compound  space group  experimental value  functional  remark  net moment [μB/atom]
Zn2V3O8  P31c  -  r2SCAN+U  the magnetic order is undecided  0.23
2H-LiNbS2  P63/mmc  -  r2SCAN+rVV10  -  0.00
Ag7CuGa8Te8S8  #1  -  HSEsol  -  0.00
SrCoO3  C2/m  SrCoO3 (cubic perovskite, Pm-3m): saturation moment per atom 0.5 μB  r²SCAN  -  0.20
HoRh  #221  -  r²SCAN  4f moments left out  0.00
Sm2Rh3Ge  #166  -  r²SCAN  4f moments left out  0.00
NbSe5  Cmcm  -  r2SCAN+rVV10  -  0.00
Sr3Ni6As4P2  Immm  -  r²SCAN  -  0.00
NaNbO3  Pnma  -  r²SCAN  -  0.00
ReSb7As24Te48  #8  -  r2SCAN+rVV10  the magnetic order is undecided  0.03
Sb3PSe6  #11  -  HSE06+D3  -  0.00
SnMo5O8  P21/c  -  r2SCAN+U  the magnetic order is undecided  0.00
NiV2O6  C2/c  -  r2SCAN+U  the magnetic order is undecided  0.22
Sb2SiTe4  #166  -  r²SCAN  -  0.00
Mg4PtAl3Cr4S16  #10  -  HSE06  -  0.00
Ta5AuS  #216  -  r²SCAN  -  0.00
Zn16O15Se  #8  -  B3LYP  -  0.00
CdThMo3O12  #176  -  r²SCAN  -  0.00
tricadmium silicate (Cd3SiO5)  #129  -  r2SCAN+rVV10  -  0.00
Ag3SbS3  P21/c  -  r2SCAN+rVV10  -  0.00
Mg2FeF6  #136  -  r2SCAN+U  the magnetic order is undecided  0.44
CeIrPH  #129  -  r²SCAN  -  0.00
MgTaIr2  #139  -  r²SCAN  -  0.00
scheelite strontium tungstate  -  -  r2SCAN+rVV10  -  0.00